| Formula | Symmetry | Functional | Computed band gap [eV] | experimental value |
|---|---|---|---|---|
| Gd$_{3}$UO$_{4}$Br$_{4}$ | Amm2, No. 38 | HSE06 | 2.13 | - |
| Rb$_{3}$ZnNi$_{2}$F$_{9}$ | P-3m1, No. 164 | r2SCAN+U | 5.13 | - |
| MoCr$_{5}$Ir$_{6}$ | Immm, No. 71 | r²SCAN | 0.00 | - |
| CrV$_{3}$S$_{6}$ | P-1, No. 2 | r²SCAN | 0.00 | - |
| Ra$_{5}$SrO$_{6}$ | C2/m, No. 12 | HSE06 | 3.25 | - |
| C10H16BrN3 | Cc | HSE06 | 5.56 | - |
| KYCuBr$_{6}$ | C2, No. 5 | HSE06 | 2.24 | - |
| dicalcium uranate | P2$_{1}$/c, No. 14 | HSE06 | 4.05 | - |
| K$_{2}$ZrTe$_{3}$O$_{12}$ | R-3m, No. 166 | HSE06 | 3.57 | - |
| NbW | Fd-3m, No. 227 | r²SCAN | 0.00 | - |
| KPbCrF$_{6}$ | P-31c, No. 163 | r2SCAN+U | 3.59 | - |
| Ba8SbP4 | C2/m | HSE06 | 0.00 | - |
| K2NpTaO6 | Fm-3m | r²SCAN | 0.82 | - |
| Ba$_{4}$IrSI$_{2}$ | P2/m, No. 10 | r2SCAN+rVV10 | 0.00 | - |
| La$_{2}$Pd$_{4}$ZnGe$_{3}$ | P-4m2, No. 115 | r²SCAN | 0.00 | - |
| C$_{8}$H$_{20}$Br$_{2}$CoN$_{4}$O$_{4}$ | P2$_{1}$/c, No. 14 | r2SCAN+rVV10 | 1.69 | - |
| MgMn6O12 | Cc | HSE06 | 2.88 | - |
| Na3MoO4Cl | P4/nmm | HSE06 | 5.88 | - |
| BaSr$_{5}$As$_{4}$ | C2/m, No. 12 | HSE06 | 0.50 | - |
| InV$_{4}$Se$_{8}$ | F-43m, No. 216 | HSE06 | 0.95 | - |
| anhydrous copper nitroprusside (CuFe(NO)(CN)$_{5}$) | - | HSE06 | 3.93 | - |
| Cs$_{2}$TlBr$_{5}$ | Pnma, No. 62 | HSE06 | 2.06 | - |
| palladium(II) selenite | Pnma, No. 62 | HSE06 | 2.83 | PdSeO3 (P21/m): optical gap 2.71 eV (nanostructure, 2 layers, UV-vis absorption) |
| Cs₂Sc₂US₆ | #12 | r2SCAN+rVV10 | 0.76 | - |
| ZrVO4 | P2/c | GW (G0W0@r2SCAN) | 1.86 | - |
| K$_{3}$LiU$_{2}$Se$_{6}$ | C2/m, No. 12 | HSE06 | 2.13 | - |
| Cs$_{2}$Rb$_{2}$V$_{2}$O$_{7}$ | C2/m, No. 12 | HSE06 | 5.13 | - |
| RbAgCeF$_{6}$ | P312, No. 149 | HSE06 | 3.03 | - |
| Ag$_{9}$BS$_{6}$ | P1, No. 1 | HSE06 | 1.20 | - |
| aluminium antimonate | Pnc2, No. 30 | HSE06 | 3.97 | - |
| K$_{2}$AuVS$_{4}$ | Fddd, No. 70 | r2SCAN+rVV10 | 0.99 | - |
| rubidium hexafluoroantimonate | R-3, No. 148 | HSE06 | 7.75 | - |